Simulation summary

When Ga4N3Sb (P3m1) is calculated with PET-MAD-S 1.6 (machine-learned potential) (remark: without LO-TO splitting), the highest-frequency Γ mode without LO–TO splitting is 693 cm-1.
We ran DFT (r2SCAN) on CaGe4O9 (C2) (remark: without LO-TO splitting) and found that its highest-frequency Γ mode without LO–TO splitting is 904 cm-1.
When unstrained SnS2 (P-3m1) is measured, the highest zone-centre phonon is 339 cm⁻¹ (single crystal, room-temperature far-infrared reflectivity). We ran DFT (LDA) on 2H-SnS2 (strained +2.25% in shear between [0001] and [11-20]) (remark: doubtful: it relaxed to a cell whose proportions differ from the given one's by over 8%; without LO-TO splitting) and found that its highest-frequency Γ mode without LO–TO splitting is 335 cm-1.
When Mg2SrSe3 (Immm) (constrained to the CaMg2Se3 lattice) is calculated with SG4 (remark: without LO-TO splitting), the highest-frequency Γ mode without LO–TO splitting is 267 cm-1.
When Mg3RbKGeP4 (P2) is calculated with DFT (PBEsol) (remark: without LO-TO splitting), the highest-frequency Γ mode without LO–TO splitting is 374 cm-1.
We ran DFT (r2SCAN) on AlFe2Zr2 (Immm) (under uniaxial strain of -1.5% in the [100] direction) (remark: without LO-TO splitting) and found that its highest-frequency Γ mode without LO–TO splitting is 346 cm-1.
When TiMg6O8 (Fm-3m) (under uniaxial strain of +0.75% in the [001] direction) is calculated with DFT (LDA) (remark: without LO-TO splitting), the highest-frequency Γ mode without LO–TO splitting is 667 cm-1.
As measured, unstrained NbAs (non-centrosymmetric body-centred tetragonal (NbAs type), I41md) has a highest zone-centre phonon of 268.2 cm⁻¹ (single crystal, 300 K, polarized micro-Raman). When NbAs (I41md) ((110) in-plane biaxial strain of +2%, no out-of-plane cell relaxation) is calculated with vdW-DF3-opt2 (remark: without LO-TO splitting), the highest-frequency Γ mode without LO–TO splitting is 257 cm-1.